Simulation summary

1. beta-Zn2V2O7, under an applied pressure of 12 GPa: HSE06 hybrid DFT calculated smallest direct gap 3.491 eV
2. BAlAsSb (space group R3m): PBE+D3 calculated smallest direct gap 1.243 eV
3. zinc blende InP (space group F-43m), -0.75% uniaxial strain parallel to [110]: HSE06@PBE calculated smallest direct gap 1.312 eV [expt.: unstrained InP (sphalerite, F-43m): band gap = 1.35 eV (at Γ)]
4. In2SeS (space group P3m1): PBE0@PBE calculated smallest direct gap 1.830 eV
5. In4ScAlN6 (space group P3m1), under an applied pressure of 10 GPa: HSE06 hybrid DFT calculated smallest direct gap 1.932 eV
6. NaMgAs (space group P4/nmm), -1.5% uniaxial strain along [100]: HSE06 hybrid DFT calculated smallest direct gap 1.763 eV
7. HfZrSiO6 (space group P3m1): GW (G0W0@PBE) calculated smallest direct gap 3.738 eV
8. ScInAlN3 (space group P3m1), +1% biaxial strain parallel to (0001), zero out-of-plane strain: r2SCANh calculated smallest direct gap 3.514 eV
9. K2Be2AsBi (space group P-6m2): RPBE calculated smallest direct gap 0.425 eV
10. SiGe3O8 (space group Immm), +3% biaxial strain parallel to (001), zero out-of-plane strain: GGA-PBE calculated smallest direct gap 1.430 eV
11. W2Se3S (space group Cm), +1.6% biaxial strain in the (001) plane: r2SCAN+rVV10 calculated smallest direct gap 1.520 eV
12. SnSi3CGe3 (space group Cm), -0.75% biaxial strain in the (001) plane: HSE06@PBE calculated smallest direct gap 0.542 eV
13. In3AlN4 (space group Pm), fixed In3GaN4 cell: HSE06 hybrid DFT calculated smallest direct gap 1.228 eV
14. ZnSn2O3, freestanding sheet: DFT-LDA calculated smallest direct gap 2.178 eV
15. CsAu2Br3 (space group Cmcm), fixed CsAu2I3 cell: HSE06@PBE calculated smallest direct gap 2.454 eV
16. BN (space group P-6m2), +1% uniaxial strain parallel to [11-20]: GW (G0W0@PBE) calculated smallest direct gap 5.858 eV [expt.: BN (hexagonal (h-BN), P63/mmc): smallest direct gap = 6.45 eV (film, doped, 300 K, photocurrent excitation spectroscopy)]
17. In8TeSeS6 (space group Cm): HSE06@PBE calculated smallest direct gap 2.103 eV
18. HfZrO4 (space group P-4m2): GW (G0W0@LDA) calculated smallest direct gap 6.154 eV
19. BiSbSTe2 (space group R3m): r2SCAN meta-GGA calculated smallest direct gap 0.281 eV
20. cuprite-type Ag2O: GW (G0W0@PBE) calculated smallest direct gap 1.024 eV [expt.: band gap = 1.2 eV]
21. rutile HfO2 (space group P42/mnm): revPBE calculated smallest direct gap 4.014 eV [expt.: HfO2 (phase not stated): smallest direct gap = 5.9 eV]
22. PbGeSSe (space group Pmn2_1), shear strain of +1.5% between the [001] and [100] directions: HSE06 hybrid DFT calculated smallest direct gap 0.737 eV
23. ZrSSe, freestanding sheet: GGA-PBE calculated smallest direct gap 1.260 eV
24. HfZr3Se8 (space group P-43m): r2SCAN meta-GGA calculated smallest direct gap 0.833 eV
25. Cd3ZnS4 (space group Cm), -2.4% uniaxial strain along [100]: HSE06@PBE calculated smallest direct gap 2.234 eV
26. Zr2GeSiO8 (space group R3m), under an applied pressure of 3 GPa: HSE06@PBE calculated smallest direct gap 6.317 eV
27. Li2BiNbO6 (space group R3), under biaxial strain of -1% in the (0001) plane: PBE0@PBE calculated smallest direct gap 4.011 eV
28. ScB5N6 (space group Amm2): DFT-LDA calculated smallest direct gap 1.130 eV
29. In3GaTe2Se2 (space group C2), -1.6% uniaxial strain parallel to [001]: DFT-LDA calculated smallest direct gap 0.281 eV
30. HfSn2SiO8 (space group P2/m): optB88-vdW calculated smallest direct gap 1.993 eV
31. Y3Si6N11 (space group P4bm): HSE06@PBE calculated smallest direct gap 4.511 eV
32. Hf3Se5S, freestanding sheet, in-plane εxx = εyy = +2.4%: GGA-PBEsol calculated smallest direct gap 1.513 eV